tetragonal Nb3Si (space group I-4), H at an interstitial site / DFT-r2SCAN / binding energy of one added H atom: 0.55 eV / volume that one added H atom takes up: 2.8 Å³ / change of the cell's net moment with one H atom added: 0.00 μB
orthorhombic Mg2PN3 (space group Cmc21) / r²SCAN+rVV10 / flatness of the equilibrium shape: 1.042 / mean surface energy of the equilibrium shape: 1.94 J/m² / formation energy of a 5 nm particle: -1.002 eV per atom
Pd (space group Fm-3m), (111) surface / r²SCAN+rVV10 / work function: 5.31 eV; vs expt.: work function 5.55 eV ((111) face)
tetragonal Al2Ni (116) (space group I4/mmm), non-spin-polarized / DFT-r2SCAN / work function: 4.57 eV
orthorhombic Sc2SrS4 (space group Pnma) / DFT-HSE06 / calculated band gap: 2.33 eV
orthorhombic PtSi (210) / r²SCAN+rVV10 / work function: 5.28 eV; vs expt.: PtSi (Pnma): work function 5.4 eV (300 K)
Lu7Fe2Te2 (space group Imm2), (010) surface, no spin / DFT-r2SCAN / surface energy: 0.75 J/m2
rhombohedral CdMg15B144N16 (space group R3m) / DFT-r2SCAN / net magnetic moment: 0.00 μB/atom
cubic PaTlO3 (space group Pm-3m) / HSE06 with spin-orbit coupling where it matters, over all directions / mean electron effective mass: 1.46 m_e
orthorhombic InCu3O6 (space group Cmmm), neutral O vacancy, oxygen-rich environment / DFT-r2SCAN / formation energy: 0.99 eV
monoclinic Sn3Ba2O8 (space group C2/m) / DFT-r2SCAN / density: 5.98 g/cm³ / energy above competing phases: 46 meV/atom / cohesive energy: 5.09 eV/atom
orthorhombic CoMn3 (221) (space group Cmcm) / DFT-r2SCAN / work function: 4.58 eV
L21 GaFeCo2 / DFT-r2SCAN / bulk modulus: 203 GPa
tetragonal Al2MnSi (111) (space group P42nm), non-spin-polarized / DFT-r2SCAN (remark: may be polar) / surface energy: 1.68 J/m2
Sn4SeBr6 (space group Cm) / DFT-HSE06 / calculated least direct gap: 2.48 eV
Sc7W12TcO48 (space group P1) / DFT-r2SCAN / formation energy: -2.69 eV/atom